DFT results

Formula  Space group  Functional  Computed band gap [eV]  observed
Tl<sub>8</sub>B<sub>2</sub>Se<sub>6</sub>BrCl  Amm2  DD-r²SCANH with spin-orbit coupling  2.15  -
LuZnPO  P4/nmm  HSE06  1.96  -
SbB<sub>4</sub>As<sub>3</sub>O<sub>16</sub>  P-4  r²SCAN+rVV10  4.26  -
SnS<sub>2</sub>  Ibam  r²SCAN+rVV10  2.39  SnS2 (P-3m1): band gap = 2.21 eV (single crystal, grown by chemical vapor transport)
Tl<sub>2</sub>(OH)Br  P2<sub>1</sub>/m  r²SCAN+rVV10  2.01  -
TlSO3Cl  P-3m1  r²SCAN  4.61  -
RbAgO  I4/mmm  r²SCAN+rVV10  1.84  -
Bi(NH<sub>2</sub>)Se  Immm  optB86b-vdW  0.67  -
BaI<sub>4</sub>  Cm  HSE06  2.53  -
KBrCl<sub>2</sub>  Pbca  DD-RSH-CAM with spin-orbit coupling  5.58  -
Mg<sub>4</sub>HgO<sub>5</sub>  R-3m  HSE06  2.57  -
TlGe<sub>3</sub>TeBr<sub>5</sub>  P3m1  HSE06  0.51  -
KCuO  Pnma  HSE06  2.64  -
Sr<sub>2</sub>CdAs<sub>2</sub>  Cmc2<sub>1</sub>  HSE06  1.19  -
Y<sub>2</sub>Zr<sub>3</sub>O<sub>9</sub>  P1  HSE06  5.69  -
NaLaS<sub>2</sub>  R-3m  HSE06  3.38  -
La2OsI2  R-3m, rhombohedral  rev-vdW-DF2  0.29  -
NaSrBiF<sub>6</sub>  P-3  G0W0 with spin-orbit coupling  7.54  -
CaIn<sub>2</sub>SnO<sub>6</sub>  R3  HSE06  3.35  -
Hg<sub>2</sub>GeF<sub>6</sub>  R3m  r²SCAN  2.05  -
Ba<sub>4</sub>Mg<sub>21</sub>Te<sub>5</sub>  P321  r²SCAN+rVV10  0.00  -
Cs2Ag2TiS4  P42/mcm  r²SCAN+rVV10  1.74  band gap = 2.44 eV (optical absorption)
AuGeAs2Te5  P2/m  r²SCAN+rVV10  0.00  -
Sb<sub>2</sub>As<sub>2</sub>Se<sub>5</sub>I<sub>2</sub>  C2  r²SCAN+rVV10  0.85  -